Calculations on layered perovskite Sr₂RuO₄ (I4/mmm) with optB88-vdW yield a spin moment of Ru of 0.47 μB. With GLLB-SC, we obtain for Pb₅S₂I₆ (C2/m) (geometry optimized at the r²SCAN+rVV10 level) a calculated least direct gap of 3.12 eV. When it is measured, the optical gap is 2.0 eV (single crystal, 298 K, approximate value, reflectance). With optB88-vdW, we obtain for half-Heusler TiNiSb a lattice constant a of 5.946 Å. In the lab, it shows a = 5.872 Å (diffraction). With r2SCAN0, we obtain for RuO₂ (Pa3̄) an energy of formation of -1.18 eV per atom. Measurements on RuO2 (P42/mnm) find a formation enthalpy of -72.8 kcal/mol (298 K).